Crystal; Space group; System; Method; Remark; Result; experiment
Cu; Fm-3m; -; DFT (LDA); -; bulk modulus K 202 GPa; bulk modulus = 137 GPa
rammelsbergite (NiAs2); -; (0 1 0)-oriented surface, 5.8 Å film; DFT-r2SCAN; -; workfunction 4.7 eV; -
CrTaO4; Cmmm; -; PET-OMat-S (machine-learned potential); -; bulk modulus K 205 GPa; CrTaO4 (alloy, P42/mnm): bulk modulus = 181 GPa
TlGa3Al4; R-3m; -; MACE-MPA-0 (machine-learned potential); -; "elastic stiffness c44 8.30 GPa; maximum zone-centre vibrational frequency of the computational cell 248.1 cm-1; isotropic Poisson ratio (VRH) 0.409; polycrystalline longitudinal elastic wave velocity v_l 3.254 km s⁻¹; polycrystalline transverse sound velocity 1.277 km s⁻¹; Debye characteristic temperature from elastic data 161.2 K"; -
TiSi2O6; C222; Sb incorporated on the Si sublattice (Sb_Si), 25% Sb; DFT (LDA); -; "cell parameter a 5.217 Å; c-axis lattice parameter 6.098 Å"; -
LiNO3; R-3c; neutral N vacancy, 40-atom cell; DFT-r2SCAN; -; "cell spin magnetic moment 1 Bohr magnetons; largest local magnetic moment (spin contribution) 0.368 Bohr magnetons"; -
rhombohedral LaAlO3; R-3c; Ge incorporated on the Al sublattice (Ge_Al), 1 in 8; DFT-PBEsol; -; energy of substitution 6.1 eV; -
YNbSe4; P2/m; nanosheet, 2 layers; optB88-vdW; -; workfunction 6.0 eV; -
GaAlN2; Cm; In substituting for Al (site 1 of 3), 1 in 9; LAK; doubtful: it includes the strain energy of another functional's geometry; energy of substitution 3.4 eV; -
Hf3S5Se; Cm; nanosheet, 1 layer; PET-OMat-S+D3(BJ) (machine-learned potential); -; ΔH_f -1.6 eV atom⁻¹; -
AgCuAl2; Pmmm; (1 1 0)-oriented surface, 8.2 Å film; DFT (LDA); -; electronic density of states near the Fermi level (within about 0.2 eV) 0.338 states/eV per atom; -
FePd2Ni4; C2/m; (1 0 0)-oriented surface, 12.7 Å film; EAM (force field); -; E_surf 1.8 J/m^2; -
ZrTi3O8; Cmmm; neutral Zr on the Ti site (Zr_Ti) (site 1 of 2), 48-atom cell, from the pure elements; DFT-r2SCAN; -; energy of formation -1.0 eV; -
Cd2SSe; P3m1; (11-20) surface, 4.2 Å film; DFT-r2SCAN; -; CBM depth below vacuum 3.6 eV; -
KPb2; Fd-3m; -; DFT-r2SCAN; -; "cell parameter a 9.495 Å; calculated density 7.038 g cm⁻³; mean nearest-neighbour (NN) spacing 3.550 Å; average distance d_avg from Pb to the 6 nearest atoms 3.357 Å"; -
AsN; Cmc21; -; rev-vdW-DF2; doubtful; ΔH_f 0.3 eV atom⁻¹; -
hcp Ni; -; (0001)-oriented surface, 12.3 Å film; DFT-PBE; -; "mean nearest-neighbour (NN) spacing 2.474 Å; film thickness t from the outermost nuclear positions 10.15 Å; smallest interatomic separation 2.470 Å"; -
CaPbZrTiO6; Pm; -; DFT-r2SCAN; doubtful: it includes the strain energy of another functional's geometry; ΔE_mix vs. Pmm2 CaPbTi2O6 and Pmm2 CaPbZr2O6 7.651 meV per atom; -
MgPbO2; P4mm; -; MACE-MPA-0 (machine-learned potential); doubtful: it includes the strain energy of another functional's geometry; ΔH_f -1.8 eV atom⁻¹; -
Zn3CdS3Se; Amm2; -; DFT-PBE; -; ΔH_f -0.7 eV atom⁻¹; -
In3Se2S; Cm; nanosheet, 1 layer; PBE+D3(BJ); -; CBM effective mass 0.21 m_e; -
GeSi2C2Sn; P3m1; -; DFT-PBEsol; -; atomic volume 15 Å3/atom; -
Hf3S3Te2Se; C2/m; -; PBE+D3(BJ); -; "calculated density 7.332 g cm⁻³; mean nearest-neighbour (NN) spacing 2.646 Å; cell parameter a 6.387 Å; cell parameter along the b axis 11.06 Å; c-axis lattice parameter 12.39 Å; β angle of the conventional unit cell 90.03 °"; -
H2FeO2; -; Co incorporated on the Fe sublattice (Co_Fe) in a sheet, 1 in 7; HSE03; doubtful: the result may owe much to the strain of another method's geometry; ionization potential 2.4 eV; -